DFT results

| crystal | space group | case | observed | method | remark | ρ(300 K) [uOhm cm] |
|---|---|---|---|---|---|---|
| Pd2InSb | P-6m2, No. 187 | - | - | DFT-PBEsol | - | 14.5 |
| rutile-type rhodium(IV) oxide | - | 1.5 GPa | RhO2 (P42/mnm): resistivity = 80 μΩ cm (film, 295 K) | DFT-PBEsol | - | 10.1 |
| L12 Ni3Ge | Pm-3m, No. 221 | 12 GPa | - | DFT-r2SCAN | doubtful | 32.2 |
| hexagonal nickel monoantimonide | - | -1.5% [0001] uniaxial strain | - | DFT-PBEsol | - | 9.3 |
| hexagonal close-packed calcium metal | - | starting from hexagonal close packing | Ca (Fm-3m): resistivity = 3.45 μΩ cm (298 K) | DFT-PBEsol | doubtful | 8.9 |
| V | Im-3m | +1.5% uniaxial strain along [001] | unstrained V (bcc, Im-3m): resistivity = 20 μΩ cm (300 K) | DFT-r2SCAN | doubtful | 30.5 |
| C54 titanium disilicide | - | -1.5% [010] uniaxial strain | unstrained TiSi2 (C54, Fddd): resistivity = 18 μΩ cm | DFT-PBEsol | - | 10.4 |
| VWC2 | P-6m2, No. 187 | - | - | DFT-PBEsol | - | 40.7 |
| niobium gallium carbide MAX phase | P63/mmc, No. 194 | - | - | DFT-PBEsol | - | 21.0 |
| hcp Mg | P63/mmc | - | resistivity = 4.45 μΩ cm (hexagonal, 298 K) | DFT-PBEsol | doubtful | 3.7 |
| NbTaC | P3m1, No. 156 | 1:1 superlattice | - | DFT-PBEsol | - | 21.1 |
| AlCuNi | P3m1, No. 156 | - | - | DFT-PBEsol | - | 7.8 |